Be3Ti (R-3m) | PBEsol | a-axis lattice constant: 4.444 Å | cell length c: 21.10 Å | density: 3.102 g/cm³ | avg. NN distance rNN: 2.250 Å | minimum first-shell coordination distance d_min of Be: 2.134 Å | longest Be bond length in the first coordination shell: 2.239 Å [experimental value: a = 4.49, c = 21.32 Å (NbBe3 type), density 3.008 g/cm³ (X-ray density)]
Ga3AlB2N6 (Cm) | rev-vdW-DF2 | a-axis lattice constant: 12.28 Å | b-axis lattice constant: 2.868 Å | cell length c: 7.521 Å | density: 4.619 g/cm³ | avg. NN distance rNN: 1.667 Å | β angle of the conventional unit cell: 111.9 deg
tetragonal WSi2 (I4/mmm), -1.2% biaxial strain in the (001) plane | PBEsol | a-axis lattice constant: 3.165 Å | cell length c: 7.856 Å | density: 10.13 g/cm³ | avg. NN distance rNN: 2.590 Å | minimum first-shell coordination distance d_min of W: 2.590 Å | longest W bond length in the first coordination shell: 2.625 Å [experimental value: unstrained WSi2 (MoSi2 type, I4/mmm): a = 3.212, c = 7.835 Å; unstrained WSi2 (tetragonal MoSi2 type, I4/mmm): density 9.88 g/cm³]
W2C (Pbcn), [001] axis strained uniaxially by +1.6% | PBEsol | a-axis lattice constant: 4.682 Å | b-axis lattice constant: 6.028 Å | cell length c: 5.265 Å | density: 16.97 g/cm³ | avg. NN distance rNN: 2.100 Å | minimum first-shell coordination distance d_min of W: 2.100 Å [experimental value: W2C (Pbcn): a = 4.719, b = 6.017, c = 5.181 Å (single crystal, single-crystal X-ray diffraction, on the paper's own axes); unstrained W2C (hexagonal): density 17.13 g/cm³]
GeSb2Se4, sheet | rev-vdW-DF2 | a-axis lattice constant: 3.988 Å | avg. NN distance rNN: 2.784 Å | separation of the outermost nuclei along the surface normal: 10.53 Å | minimum first-shell coordination distance d_min of Ge: 2.638 Å | longest Ge bond length in the first coordination shell: 2.638 Å
YSc4In2N7 (Cm), [010] axis strained uniaxially by +2.4% | PBEsol | a-axis lattice constant: 14.01 Å | b-axis lattice constant: 3.331 Å | cell length c: 7.869 Å | density: 5.793 g/cm³ | avg. NN distance rNN: 2.243 Å | minimum first-shell coordination distance d_min of In: 2.218 Å
NbWS2Se2, two-dimensional crystal | PBEsol | a-axis lattice constant: 3.295 Å | b-axis lattice constant: 5.718 Å | avg. NN distance rNN: 2.452 Å | separation of the outermost nuclei along the surface normal: 3.248 Å
CaTiCl5 (C2/c), +0.75% uniaxial strain along [001] | PBEsol | a-axis lattice constant: 10.93 Å | b-axis lattice constant: 7.754 Å | cell length c: 9.322 Å | density: 2.443 g/cm³ | avg. NN distance rNN: 2.427 Å | minimum first-shell coordination distance d_min of Ti: 2.338 Å
Pb2ZrSnO6 (P4/mmm) | PBE | a-axis lattice constant: 5.859 Å | cell length c: 4.180 Å | density: 8.335 g/cm³ | avg. NN distance rNN: 2.242 Å
ordered Sn0.5Ge0.5 (Pmna), ε_biax = +0.5% in the (001) plane | r2SCAN | a-axis lattice constant: 4.336 Å | b-axis lattice constant: 8.762 Å | cell length c: 6.072 Å | density: 5.508 g/cm³ | avg. NN distance rNN: 2.573 Å | minimum first-shell coordination distance d_min of Sn: 2.658 Å
RuWN2 (P3m1) | PBE | a-axis lattice constant: 2.892 Å | cell length c: 6.393 Å | density: 11.22 g/cm³ | avg. NN distance rNN: 2.018 Å
Pb7S6Se (C2/m) | r2SCAN | a-axis lattice constant: 18.51 Å | b-axis lattice constant: 4.245 Å | cell length c: 10.40 Å | density: 7.550 g/cm³ | avg. NN distance rNN: 2.986 Å | β angle of the conventional unit cell: 112.0 deg
AuAlF4 (Cmmm) | r2SCAN+D3(BJ) | a-axis lattice constant: 7.491 Å | cell length c: 2.803 Å | density: 6.005 g/cm³ | avg. NN distance rNN: 1.899 Å
YScAlN3 (Cm), [010] axis strained uniaxially by +1% | r2SCAN | a-axis lattice constant: 16.51 Å | b-axis lattice constant: 3.218 Å | cell length c: 5.506 Å | density: 4.875 g/cm³ | avg. NN distance rNN: 2.191 Å | minimum first-shell coordination distance d_min of Al: 2.084 Å
Cd2AsI (P-6m2), under an applied pressure of 1 GPa | r2SCAN | a-axis lattice constant: 4.136 Å | cell length c: 7.252 Å | density: 6.594 g/cm³ | avg. NN distance rNN: 2.902 Å | minimum first-shell coordination distance d_min of I: 3.235 Å | longest I bond length in the first coordination shell: 3.235 Å
AgTlTe (Pnma) | PBEsol | a-axis lattice constant: 8.581 Å | b-axis lattice constant: 4.829 Å | cell length c: 7.768 Å | density: 9.076 g/cm³ | avg. NN distance rNN: 2.936 Å [experimental value: a = 8.754, b = 4.854, c = 7.75 Å (diffraction, on the paper's own axes)]
BaSc2B2O7 (R32) | r2SCAN | a-axis lattice constant: 5.271 Å | cell length c: 26.63 Å | density: 2.805 g/cm³ | avg. NN distance rNN: 1.622 Å
Al2NP (P-6m2), under an applied pressure of 4 GPa | PBE+D3(BJ) | a-axis lattice constant: 3.640 Å | cell length c: 5.267 Å | density: 2.719 g/cm³ | avg. NN distance rNN: 2.101 Å | minimum first-shell coordination distance d_min of P: 2.101 Å | longest P bond length in the first coordination shell: 2.101 Å
In2GaAlS6 (P-6m2), under an applied pressure of 1.5 GPa | r2SCAN | a-axis lattice constant: 3.931 Å | cell length c: 15.35 Å | density: 4.191 g/cm³ | avg. NN distance rNN: 2.427 Å | minimum first-shell coordination distance d_min of Al: 2.270 Å | longest Al bond length in the first coordination shell: 2.444 Å
CdPTe3 (C2/m), ε_biax = -3% in the (001) plane | PBE+D3(BJ) | a-axis lattice constant: 6.773 Å | b-axis lattice constant: 11.74 Å | cell length c: 7.517 Å | density: 6.106 g/cm³ | avg. NN distance rNN: 2.519 Å | minimum first-shell coordination distance d_min of Cd: 2.969 Å
In3GaSbAs3 (R3m), ε_biax = -0.5% in the (0001) plane | PBE | a-axis lattice constant: 4.363 Å | cell length c: 42.98 Å | density: 5.348 g/cm³ | avg. NN distance rNN: 2.629 Å | minimum first-shell coordination distance d_min of As: 2.491 Å | longest As bond length in the first coordination shell: 2.679 Å
Fe2PtPdNi4 (Amm2), [001] axis strained uniaxially by -0.5% | PBEsol | a-axis lattice constant: 3.618 Å | b-axis lattice constant: 7.234 Å | cell length c: 7.258 Å | density: 11.33 g/cm³ | avg. NN distance rNN: 2.477 Å | minimum first-shell coordination distance d_min of Fe: 2.456 Å
rutile VO2 (P42/mnm), ε_biax = +2.25% in the (110) plane | PBEsol | a-axis lattice constant: 4.572 Å | cell length c: 2.870 Å | density: 4.593 g/cm³ | avg. NN distance rNN: 1.923 Å | minimum first-shell coordination distance d_min of V: 1.915 Å | longest V bond length in the first coordination shell: 1.978 Å [experimental value: unstrained VO2 (C4 (rutile type), P42/mnm): density 4.65 g/cm³; unstrained VO2 (VO2 (R), rutile, P42/mnm): a = 4.554, c = 2.85 Å]
LaAgO2 (P-6m2) | PBE | a-axis lattice constant: 4.203 Å | cell length c: 4.810 Å | density: 6.292 g/cm³ | avg. NN distance rNN: 2.405 Å | minimum first-shell coordination distance d_min of Ag: 2.405 Å | longest Ag bond length in the first coordination shell: 2.426 Å